Calculated properties

MgOF in C2/m
functional: PBEsol+D3
atomic volume: 9.7 A^3/atom

LaPdIrGe2 in I-4m2
functional: N12
atomic volume: 18.4 A^3/atom

VHf₃C₂Si₂ in P3m1, no. 156
functional: DFT (PBEsol)
atomic volume: 14.1 A^3/atom

orthorhombic tridymite (silica) in C222₁, no. 20, at 4.5 GPa
functional: non-SCC DFTB (tight binding)
atomic volume: 11.7 A^3/atom
experimental value: SiO2 (C2221) at ambient pressure: volume 15.08 Å³/atom (diffraction)

SnSiSe₄ in P1̄, no. 2
functional: HSE06+D3(BJ)
atomic volume: 22.4 A^3/atom

ZnBa₂Ge in Fm3̄m, no. 225
functional: DFT (PBEsol)
atomic volume: 31.6 A^3/atom

ZnCd₂MgSe₄ in R3m, no. 160
functional: r²SCAN+D3(BJ)
atomic volume: 26.2 A^3/atom

Sn₃Pb₃Se₂Te₄ in C2/m, no. 12
functional: PET-MAD-S 1.6 (machine-learned potential)
atomic volume: 32.4 A^3/atom

CuAu₂Fe in P4/mmm, no. 123
functional: TM
atomic volume: 14.4 A^3/atom

Ag₂MgCa₃ in P4/mmm, no. 123
functional: DFT (PBEsol)
atomic volume: 26.1 A^3/atom

CrB-type nickel monoboride
functional: r²SCAN-L
atomic volume: 8.0 A^3/atom
experimental value: volume 8.02 Å³/atom (diffraction)

Ni₂ZrAs₂ in I4/mmm, no. 139
functional: MACE-MPA-0 (machine-learned potential)
remark: doubtful: it relaxed to a cell whose proportions differ from the given one's by over 8%
atomic volume: 15.3 A^3/atom